{"compound": "mullite-type Bi2Ga4O9", "method": "r2SCAN+D4", "lattice parameter along the a axis [angstrom]": 7.923, "cell length b [angstrom]": 8.279, "unit-cell parameter c [angstrom]": 5.888, "measured": "a = 7.733, b = 8.173, c = 5.823 Å (293 K, diffraction, on the paper's own axes)"}
{"compound": "F5Nb", "space_group": "No. 12", "method": "RPBE", "remark": "it relaxed far from the starting structure", "lattice parameter along the a axis [angstrom]": 10.954, "cell length b [angstrom]": 15.593, "unit-cell parameter c [angstrom]": 6.332, "angle between the a and c axes [°]": 85.61, "measured": "a = 9.486, b = 14.297, c = 4.989 Å (single crystal, 100 K, single-crystal XRD, on the paper's own axes)"}
{"compound": "AuCu3-type Al3U", "method": "HSEsol", "lattice parameter along the a axis [angstrom]": 4.262, "measured": "a = 4.265 Å (powder, 293 K, X-ray diffraction)"}
{"compound": "GaY", "space_group": "No. 63", "method": "PBE0", "lattice parameter along the a axis [angstrom]": 4.368, "cell length b [angstrom]": 10.764, "unit-cell parameter c [angstrom]": 4.087, "measured": "a = 4.302, b = 10.86, c = 4.073 Å (diffraction, on the paper's own axes)"}
{"compound": "Heusler GaNi2V", "method": "DFT-LDA", "lattice parameter along the a axis [angstrom]": 5.663, "measured": "a = 5.806 Å (diffraction)"}
{"compound": "cubic perovskite CaO3Ti", "method": "DFT (PBE)", "lattice parameter along the a axis [angstrom]": 3.882, "measured": "a = 3.85 Å (cubic perovskite, pseudocubic)"}
{"compound": "ScCl3", "space_group": "R-3", "method": "B3LYP", "remark": "it relaxed far from the starting structure", "lattice parameter along the a axis [angstrom]": 6.554, "unit-cell parameter c [angstrom]": 28.839, "measured": "a = 6.38, c = 17.78 Å (α-TiCl3 type, X-ray diffraction)"}
{"compound": "chalcopyrite AgGaSe2", "method": "revPBE", "lattice parameter along the a axis [angstrom]": 6.118, "unit-cell parameter c [angstrom]": 11.346, "measured": "a = 5.99 Å (powder X-ray diffraction)"}
{"compound": "LaOBr", "space_group": "P4/nmm", "method": "RPBE", "remark": "it relaxed far from the starting structure", "lattice parameter along the a axis [angstrom]": 4.122, "unit-cell parameter c [angstrom]": 10.332, "measured": "a = 4.162, c = 7.381 Å (tetragonal layered, powder XRD)"}
{"compound": "MnSn2", "space_group": "No. 140", "method": "r2SCAN0", "lattice parameter along the a axis [angstrom]": 6.957, "unit-cell parameter c [angstrom]": 5.531, "measured": "a = 6.659 Å (CuAl2 (C16) type, X-ray diffraction)"}
{"compound": "BaSm2ZnO5", "space_group": "Pnma", "method": "HSEsol", "lattice parameter along the a axis [angstrom]": 12.433, "cell length b [angstrom]": 5.746, "unit-cell parameter c [angstrom]": 7.139, "measured": "a = 12.575, b = 5.804, c = 7.198 Å (diffraction, on the paper's own axes)"}
{"compound": "L12 In3Yb", "method": "HSE06+D3", "lattice parameter along the a axis [angstrom]": 4.542, "measured": "a = 4.616 Å (ordered Cu3Au type)"}
{"compound": "Pd", "method": "vdW-DF2", "lattice parameter along the a axis [angstrom]": 4.088, "measured": "a = 3.89 Å (fcc)"}
{"compound": "SrMgF4", "space_group": "P21", "method": "PBE+D3", "lattice parameter along the a axis [angstrom]": 7.555, "cell length b [angstrom]": 16.999, "unit-cell parameter c [angstrom]": 7.832, "angle between the a and c axes [°]": 104.92}
{"compound": "CdCl2-type I2Ni", "method": "DFT (PBEsol)", "lattice parameter along the a axis [angstrom]": 3.844, "unit-cell parameter c [angstrom]": 19.351, "measured": "a = 3.91, c = 19.67 Å (C19)"}
{"compound": "Zn2SiO4", "space_group": "R-3", "method": "r2SCAN0", "lattice parameter along the a axis [angstrom]": 13.878, "unit-cell parameter c [angstrom]": 9.254, "measured": "a = 13.94, c = 9.3 Å (willemite, 298 K)"}
{"compound": "La3Se4", "space_group": "No. 220", "method": "SCAN", "lattice parameter along the a axis [angstrom]": 9.093, "measured": "a = 9.06 Å (diffraction)"}
{"compound": "otavite (CdCO3)", "space_group": "R-3c", "method": "PBE0", "lattice parameter along the a axis [angstrom]": 4.938, "unit-cell parameter c [angstrom]": 16.481, "measured": "a = 4.92, c = 16.298 Å (calcite type (otavite), 299 K, X-ray diffraction)"}
{"compound": "Cu3LiS4Ti", "space_group": "No. 215", "method": "DFT (PBEsol)", "lattice parameter along the a axis [angstrom]": 5.420, "measured": "a = 5.506 Å (single crystal, 293 K, single-crystal X-ray diffraction)"}
{"compound": "gamma-CsPbI3", "space_group": "Pnma", "method": "optB86b-vdW", "lattice parameter along the a axis [angstrom]": 9.137, "cell length b [angstrom]": 12.490, "unit-cell parameter c [angstrom]": 8.150, "measured": "a = 10.45, b = 4.796, c = 17.76 Å (295 K, diffraction, on the paper's own axes)"}
{"compound": "h-InO3Y", "method": "DFT (PBE)", "lattice parameter along the a axis [angstrom]": 6.345, "unit-cell parameter c [angstrom]": 12.361, "measured": "a = 6.273, c = 12.256 Å (powder X-ray diffraction)"}
{"compound": "B3Cd4GdO10", "space_group": "No. 8", "method": "DFT-LDA", "lattice parameter along the a axis [angstrom]": 7.808, "cell length b [angstrom]": 15.443, "unit-cell parameter c [angstrom]": 3.478, "angle between the a and c axes [°]": 99.85}
{"compound": "In2S6Zn3", "space_group": "No. 156", "method": "HSEsol", "lattice parameter along the a axis [angstrom]": 3.853, "unit-cell parameter c [angstrom]": 17.993, "measured": "a = 3.87, c = 18.9 Å (X-ray diffraction)"}
{"compound": "vacancy-ordered double perovskite Cs2I6Te", "method": "LAK", "lattice parameter along the a axis [angstrom]": 11.937, "measured": "a = 11.7 Å (K2PtCl6 type, X-ray powder diffraction)"}
{"compound": "theta-CuAl2", "space_group": "I4/mcm", "method": "BLYP", "lattice parameter along the a axis [angstrom]": 6.128, "unit-cell parameter c [angstrom]": 4.992, "measured": "a = 6.066, c = 4.874 Å (θ (tetragonal))"}
{"compound": "CaFe2O4-type In2O4Sr", "method": "LAK", "lattice parameter along the a axis [angstrom]": 9.963, "cell length b [angstrom]": 3.307, "unit-cell parameter c [angstrom]": 11.635, "measured": "a = 9.809, b = 3.265, c = 11.449 Å (diffraction, on the paper's own axes)"}
{"compound": "Ga2Ru", "space_group": "No. 70", "method": "r2SCAN+D4", "lattice parameter along the a axis [angstrom]": 4.709, "cell length b [angstrom]": 8.149, "unit-cell parameter c [angstrom]": 8.663, "measured": "a = 8.19, c = 8.712 Å (orthorhombic TiSi2 type, ceramic, powder XRD, on the paper's own axes)"}
{"compound": "cubic O3Y2", "method": "DFT-LDA", "lattice parameter along the a axis [angstrom]": 10.455, "measured": "a = 10.603 Å (cubic)"}
{"compound": "B2 AuTm", "method": "BLYP", "lattice parameter along the a axis [angstrom]": 3.609, "measured": "a = 3.516 Å (CsCl type, 298 K)"}
{"compound": "AsFe2", "space_group": "No. 129", "method": "optB86b-vdW", "lattice parameter along the a axis [angstrom]": 3.591, "unit-cell parameter c [angstrom]": 5.815, "measured": "a = 3.634, c = 5.985 Å (Cu2Sb type)"}
{"compound": "Pb7Bi4Se13", "space_group": "C2/m", "method": "MS2", "lattice parameter along the a axis [angstrom]": 14.052, "cell length b [angstrom]": 4.215, "unit-cell parameter c [angstrom]": 23.658, "angle between the a and c axes [°]": 96.74, "measured": "a = 13.991, b = 4.262, c = 23.432 Å (300 K, on the paper's own axes)"}
{"compound": "HoIr2", "space_group": "No. 227", "method": "r2SCAN0", "lattice parameter along the a axis [angstrom]": 7.464, "measured": "a = 7.49 Å (C15 Cu2Mg type)"}